[r2SCAN+D4] perfluoronaphthalene (C10F8), at 0.5 GPa: atomic volume = 11.5 A^3/atom [experiment: C10F8 (P21/c) at ambient pressure: volume = 11.76 Å³/atom (100 K, diffraction)]
[DFT (r2SCAN)] Sn4SiCGe4 (P1), at 4 GPa: maximum distance from C to its first-shell neighbors = 1.875 angstrom, volume change = -4.900 %
[EAM (force field)] intermetallic Co2Ni2Cu3 (Imm2): atomic volume = 11.3 A^3/atom
[PET-OMat-S (machine-learned potential)] intermetallic CoNiSn (F-43m) (remark: not the ground state): atomic volume = 16.0 A^3/atom [experiment: CoNiSn (P63/mmc): volume = 12.76 Å³/atom (diffraction)]